DFT results

At the hybrid DFT (HSE06) level, cubic W3In [Pm-3n] shows a bulk modulus of 260 GPa. At the r²SCAN+rVV10 level, rhombohedral Ti3Co4Zn [R-3m] shows a DOS within ~0.2 eV of E_F of 0.335 states/eV per atom, a DOS spin polarization near E_F of 89.29 % and a largest on-site spin moment of 1.119 μ_B. In experiments on unstrained PtSi (Pnma), the volume is 14.79 Å³/atom (diffraction). According to HISS, orthorhombic platinum silicide (ε_biax = +3% in the (100) plane) has a cell volume per atom of 15 Å³ per atom. According to AM05, chalcopyrite Ga0.5Al0.5P has a cell volume per atom of 20 Å³ per atom.